Simulation summary

With optB88-vdW, we obtain for W2Re2S3Se5 (P3m1) a heat of formation of -0.47 eV/atom.
With PBE+U, we obtain for trigonal FeMo$_2$O$_8$Rb (P-3m1, trigonal) a maximum spin magnetic moment on a single atom of 4.086 Bohr magnetons. As measured, FeMo2O8Rb (P-3) has an ordered moment of 3.9 μB (for Fe, 2 K, neutron diffraction).
Calculations on carobbiite (FK) with DFT (PBE) (remark: without LO-TO splitting) yield a highest optical phonon frequency at Γ of 165 cm-1. When FK (Fm-3m) is measured, the highest zone-centre phonon is 185.8 cm⁻¹.
Calculations on TiWIrCu (P4mm) with LDA (VWN) yield a density of states within about 0.2 eV of the Fermi energy of 0.801 states/eV per atom and a ⟨v$_F$⟩ of 2.263 10⁵ m/s.
Calculations on SnReS4 (P-6m2) (at 1 GPa) with optB86b-vdW yield a density of states within about 0.2 eV of the Fermi energy of 0.396 states/eV per atom.
With PBEsol0, we obtain for orthorhombic As$_2$PbS$_4$ (Pnma, orthorhombic) ((010) in-plane biaxial strain of +1.5%) a calculated direct band gap of 2.264 eV.
Calculations on orthorhombic Ga$_2$NP (Ima2, orthorhombic) (C2 atomic arrangement) with DFT (LDA) yield an energy difference ΔE with respect to the P-4m2 ordered configuration of 18.32 meV/atom.
Calculations on rhombohedral N$_2$NaNb (R-3m, rhombohedral) (-1% uniaxial deformation along [1-100]) with DFT (r2SCAN) yield an avg. transverse strain ε$_T$ of 0.176 %.
With MACE-MPA-0+D3(BJ) (machine-learned potential), we obtain for monoclinic MgO$_3$Zn$_2$ (Cm, monoclinic) (Cm atomic arrangement with 44% mixed pairs) a relative energy vs. the Cm ordering with 50% heteroatomic pairs of 0.545 meV/atom.
Calculations on HfW2TiO8 (Pmmm) with PET-OMat-S (machine-learned potential) (remark: doubtful: it relaxed to a cell whose proportions differ from the given one's by over 8%) yield a lowest Γ-point phonon frequency excluding acoustic modes (imaginary reported as negative) of -318.8 cm-1.
Calculations on an atomically thin sheet of Mo$_2$S$_3$Te (in-plane strain: +3%, biaxial) with DFT (PBE) yield a calculated direct band gap of 1.210 eV.
Calculations on monoclinic Se$_3$TeZn$_4$ (Cm, monoclinic) with DFT (PBE) (remark: doubtful: it includes the strain energy of another functional's geometry) yield a heat of formation of -0.62 eV/atom.
Calculations on omeiite (As$_2$Os) with DFT (LDA) yield a mass density of 11.27 g/cm3, an avg. NN distance r$_{NN}$ of 2.434 Å, a unit-cell edge length a of 5.408 Å, a lattice parameter b of 6.172 Å, a unit-cell parameter c of 3.001 Å and an average nearest-neighbor distance at the 6-coordinate Os site of 2.461 Å. In experiments on it, the density is 11.191 g/cm³ (loellingite) and a = 5.412, b = 6.19, c = 3.013 Å (diffraction, on the paper's own axes).
Calculations on tetragonal rutile O$_2$V with revPBE yield a density of states within about 0.2 eV of the Fermi energy of 0.505 states/eV per atom, a spin polarization P close to the Fermi level of 98.21 % and a maximum spin magnetic moment on a single atom of 1.057 Bohr magnetons.
With DFT (LDA), we obtain for monoclinic AlInO$_6$Rb$_6$ (Cm, monoclinic) a conduction-band effective mass of 0.40 m0.
With rSCAN, we obtain for antifluorite Li$_2$Te (Fm-3m, cubic) a calculated direct band gap of 3.704 eV.
Calculations on rhombohedral Cd$_2$S$_3$Se$_2$Zn$_3$ (R3m, rhombohedral) with revTPSS (remark: doubtful: it includes the strain energy of another functional's geometry) yield a heat of formation of -0.60 eV/atom.
With DFT (PBEsol), we obtain for monoclinic CN$_4$Ta$_2$Ti$_3$ (Cm, monoclinic) a mass density of 9.355 g/cm3, an avg. NN distance r$_{NN}$ of 2.143 Å, a unit-cell edge length a of 7.507 Å, a lattice parameter b of 2.919 Å, a unit-cell parameter c of 9.664 Å and an interaxial angle β in the conventional cell of 106.0 deg.
Calculations on monoclinic Mo$_2$SeTa$_2$Te$_7$ (Pm, monoclinic) with rVV10 yield a heat of formation of -0.26 eV/atom.
With PET-OMat-S (machine-learned potential), we obtain for orthorhombic Ba$_2$InSe$_5$Y (Cmc2$_1$, orthorhombic) a volume of 31.1 A^3/atom. Experimentally, it has a volume of 29.37 Å³/atom (153 K, diffraction).
With DFT (PBEsol), we obtain for InGa2AlSb4 (R3m) (remark: without LO-TO splitting) a highest optical phonon frequency at Γ of 316 cm-1.
Calculations on orthorhombic Mo$_2$Te$_8$TiW (Pmm2, orthorhombic) (-0.75% uniaxial deformation along [100]) with rev-vdW-DF2 yield a unit-cell edge length a of 3.542 Å, a lattice parameter b of 13.86 Å, a unit-cell parameter c of 6.224 Å, a mass density of 7.848 g/cm3, an avg. NN distance r$_{NN}$ of 2.736 Å and a shortest Ti–X distance (X in the first shell) of 2.744 Å.
With r2SCAN+rVV10, we obtain for PdNi6Cu2Sn3 (P-3m1) (-4.5% biaxial strain in the (0001) plane, other dimensions held) a density of states within about 0.4 eV of the Fermi energy of 0.471 states/eV per atom, a strain energy per atom of 82.09 meV/atom and a mean in-plane normal stress in the tension-positive convention of -25.29 GPa.
Calculations on an atomically thin sheet of HfTe$_4$Ti with DFT (LDA) (remark: doubtful) yield a work function φ of 5.13 eV.
Calculations on rhombohedral Al$_3$GaInN$_5$ (R3m, rhombohedral) with DFT (LDA) yield a mass density of 6.110 g/cm3, an avg. NN distance r$_{NN}$ of 2.062 Å, a unit-cell edge length a of 2.946 Å, a unit-cell parameter c of 36.40 Å and an average nearest-neighbor distance at the 6-coordinate Al site of 2.041 Å.
With DFT (PBE), we obtain for orthorhombic CoFeNiPd (Pmmm, orthorhombic) (-3% uniaxial deformation along [010]) a density of states within about 0.2 eV of the Fermi energy of 0.706 states/eV per atom, a spin polarization P close to the Fermi level of -59.63 %, a maximum spin magnetic moment on a single atom of 2.922 Bohr magnetons, a strain energy per atom of 4.112 meV/atom and a uniaxial stress σ (positive in tension) of -3.432 GPa.
With DFT (LDA), we obtain for an atomically thin sheet of MoSe$_2$ (in-plane strain: +1%, biaxial) a valence band maximum below the vacuum level of 5.61 eV.
Calculations on rhombohedral Cr$_3$O$_6$Ti (R3, rhombohedral) (+2% uniaxial deformation along [1-100]) with DFT (PBEsol) yield a volume of 9.6 A^3/atom.
With PBE+D3(BJ), we obtain for rhombohedral MoSeTe (R3m, rhombohedral) ((0001) in-plane biaxial strain of -1.2%) a lowest Γ-point phonon frequency excluding acoustic modes (imaginary reported as negative) of 139.0 cm-1.
Calculations on trigonal S$_2$Se$_2$SnZr (P3m1, trigonal) with DFT (r2SCAN) yield a calculated electronic band gap of 0.45 eV.
Calculations on cubic ClKO$_4$ (F-43m, cubic) (P = 1.5 GPa) with DFT (PBE) yield a unit-cell edge length a of 7.427 Å, a mass density of 2.246 g/cm3, an avg. NN distance r$_{NN}$ of 1.737 Å, a shortest Cl–X distance (X in the first shell) of 1.463 Å, a distance from chlorine to the furthest atom in its first coordination sphere of 1.463 Å and a volume change of -7.811 %. Experimentally, ClKO4 (cubic, F-43m) at ambient pressure has a = 7.47 Å (high-temperature phase, above 299.5 C) and a density of 2.177 g/cm³ (613 K, X-ray density, X-ray powder diffraction).
With MACE-MPA-0 (machine-learned potential), we obtain for tetragonal Cd$_4$MgS$_3$Te$_2$ (I4mm, tetragonal) (remark: without LO-TO splitting) a highest optical phonon frequency at Γ of 294 cm-1.